{"formula": "ordered Sn0.5Ge0.5Se", "sg": "Pmc21", "case": "two-dimensional crystal, 2 layers", "xc": "PBE0@PBE", "calculated bandgap [eV]": 1.92}
{"formula": "In2GaAl2P5", "sg": "R3m", "case": "(11-20) surface, 8.0 Å film", "xc": "LAK", "calculated bandgap [eV]": 1.98}
{"formula": "body-centered cubic gold", "experiment": "Au (phase not stated): band gap = 0 eV (a metal, no gap)", "xc": "MS2", "calculated bandgap [eV]": 0.00}
{"formula": "rock-salt LiCl", "sg": "Fm-3m", "case": "(001) surface, 7.7 Å film", "experiment": "bulk LiCl (Fm-3m): optical gap = 8.6 eV (lowest absorption peak)", "xc": "HSE06 hybrid DFT", "calculated bandgap [eV]": 6.94}
{"formula": "GaSb (gallium(III) antimonide)", "case": "(110) facet, 8.6 Å film", "experiment": "bulk GaSb (zincblende, F-43m): band gap = 0.73 eV (300 K)", "xc": "r2SCAN meta-GGA", "calculated bandgap [eV]": 0.75}
{"formula": "(0001) hexagonal yttrium sesquioxide surface", "sg": "P-3m1", "case": "11.6 Å film", "experiment": "bulk Y2O3 (cubic bixbyite, Ia-3): optical gap = 5.71 eV (powder, diffuse reflectance)", "xc": "LDA (VWN)", "calculated bandgap [eV]": 4.06}
{"formula": "β-Y2Si2O7", "sg": "C2/m", "xc": "DFT (PBE)", "calculated bandgap [eV]": 4.99}
{"formula": "TiMoN2", "sg": "P-6", "xc": "HSEsol", "calculated bandgap [eV]": 0.00}